{"compound": "Na2ZnMnCl6", "space_group": "R3", "method": "HSE", "largest single-site spin moment (m_max) [μB]": 4.557}
{"compound": "Rb2CuNiCl6", "space_group": "P-3m1", "system": "+2% biaxial strain in the (0001) plane", "method": "HSE12s", "largest single-site spin moment (m_max) [μB]": 1.729}
{"compound": "NiV3O8", "space_group": "#8", "method": "HSE", "largest single-site spin moment (m_max) [μB]": 1.715}
{"compound": "HgCr2O4", "space_group": "I41/amd", "system": "-2% biaxial strain in the (100) plane", "method": "DFT-LDA", "largest single-site spin moment (m_max) [μB]": 2.952, "measured": "HgCr2O4 (Fd-3m): ordered moment = 1.74 μB (for Cr, assuming a single magnetic phase, at a low temperature, by neutron diffraction, on a polycrystal)"}
{"compound": "manganous oxide", "space_group": "#8", "system": "at 2 GPa", "method": "N12", "largest single-site spin moment (m_max) [μB]": 4.058, "measured": "MnO (Fm-3m) at ambient pressure: ordered moment = 4.8 μB (for Mn)"}
{"compound": "RuIrO3", "space_group": "#221", "method": "GGA-PBEsol", "remark": "doubtful: two programs disagree under PBEsol", "largest single-site spin moment (m_max) [μB]": 1.651}
{"compound": "FeMg2O4", "space_group": "#65", "system": "spins up-up-down", "method": "r²SCAN", "largest single-site spin moment (m_max) [μB]": 1.915, "energy referenced to the calculation started from parallel spins [meV per Fe atom]": -87.51}
{"compound": "rhenium(IV) chloride", "space_group": "#65", "method": "DFT-LDA", "largest single-site spin moment (m_max) [μB]": 0.818}
{"compound": "GaNi2BiO6", "space_group": "#146", "method": "r²SCAN", "largest single-site spin moment (m_max) [μB]": 1.548}
{"compound": "NiOF3", "space_group": "#12", "system": "-2.4% uniaxial strain along [010], other dimensions held", "method": "r²SCAN", "largest single-site spin moment (m_max) [μB]": 2.042}
{"compound": "V2MgO5", "space_group": "#63", "method": "B3PW91", "largest single-site spin moment (m_max) [μB]": 1.020}
{"compound": "VMg4O5", "space_group": "#87", "system": "spins up-up-down", "method": "PBEsol+SOC", "largest single-site spin moment (m_max) [μB]": 2.510, "maximum magnitude of the site-projected orbital moment [μB]": 0.031, "energy relative to the ferromagnetically initialized solution [meV per V atom]": -63.60}